DFT results

At the PET-OMAD-S (machine-learned potential) level, VWSi4 (No. 123) shows a VRH shear modulus G of 152.7 GPa, an E_Hill of 363.0 GPa, an elastic tensor component C11 of 329.7 GPa, an elastic tensor component C12 of 134.6 GPa, an elastic tensor component C13 of 93.15 GPa and an elastic tensor component C33 of 454.6 GPa.
According to DFT-PBEsol, Ga2Se3 (R-3c) has a VRH shear modulus G of 19.10 GPa, an E_Hill of 52.74 GPa, an elastic tensor component C11 of 115.8 GPa, an elastic tensor component C12 of 69.68 GPa, an elastic tensor component C13 of 43.78 GPa and an elastic tensor component C33 of 118.7 GPa. In the lab, Ga2Se3 (F-43m) shows a Young's modulus of 60.5 GPa (Berkovich nanoindentation).
According to PET-OMAD-S (machine-learned potential), Cd2SrAs2 (No. 164) has a VRH shear modulus G of 28.49 GPa, an E_Hill of 72.16 GPa, an elastic tensor component C11 of 100.7 GPa, an elastic tensor component C12 of 34.99 GPa, an elastic tensor component C13 of 29.89 GPa and an elastic tensor component C33 of 77.55 GPa.
At the PET-OMAD-S (machine-learned potential) level, antifluorite Li2Te shows a VRH shear modulus G of 15.36 GPa, an E_Hill of 38.85 GPa, an elastic tensor component C11 of 43.76 GPa, an elastic tensor component C12 of 19.41 GPa, an elastic tensor component C44 of 17.94 GPa and a polycrystalline Poisson's ratio ν (Hill average) of 0.265.